First-principles data

## monoclinic LaBiOSe2 [#11]
a Pourbaix diagram (r²SCAN+rVV10, with tabulated energies of ions and oxides) results
largest share of its atoms other than O and H that dissolve or leave as gas at pH 7 from −0.7 to 0.7 V: 75 %
volume of the solids with oxygen that it turns into where it is least stable at pH 7 from −0.7 to 0.7 V, over its own: 0.0
largest driving force to decompose in water at pH 7 from −0.7 to 0.7 V: 0.54 eV per atom

## orthorhombic CuHgGaSe3 [#20]
a Pourbaix diagram (r²SCAN, with tabulated energies of ions and oxides) results
largest share of its atoms other than O and H that dissolve or leave as gas at pH 7 from −0.7 to 0.7 V: 50 %
volume of the solids with oxygen that it turns into where it is least stable at pH 7 from −0.7 to 0.7 V, over its own: 0.0
largest driving force to decompose in water at pH 7 from −0.7 to 0.7 V: 0.43 eV per atom

## cubic ZnIr2Te4 [#227]
a Pourbaix diagram (r²SCAN, with tabulated energies of ions and oxides) results
largest share of its atoms other than O and H that dissolve or leave as gas at pH 7 from −0.7 to 0.7 V: 71 %
volume of the solids with oxygen that it turns into where it is least stable at pH 7 from −0.7 to 0.7 V, over its own: 0.0
largest driving force to decompose in water at pH 7 from −0.7 to 0.7 V: 0.45 eV per atom

## tetragonal LaAgOSe [#129]
a Pourbaix diagram (r²SCAN, with tabulated energies of ions and oxides) results
largest share of its atoms other than O and H that dissolve or leave as gas at pH 7 from −0.7 to 0.7 V: 67 %
volume of the solids with oxygen that it turns into where it is least stable at pH 7 from −0.7 to 0.7 V, over its own: 0.0
largest driving force to decompose in water at pH 7 from −0.7 to 0.7 V: 0.35 eV per atom

## Cd3ZnTe2Se2 [P21]
a Pourbaix diagram (r²SCAN, with tabulated energies of ions and oxides) results
largest share of its atoms other than O and H that dissolve or leave as gas at pH 7 from −0.7 to 0.7 V: 58 %
volume of the solids with oxygen that it turns into where it is least stable at pH 7 from −0.7 to 0.7 V, over its own: 0.6
largest driving force to decompose in water at pH 7 from −0.7 to 0.7 V: 0.61 eV per atom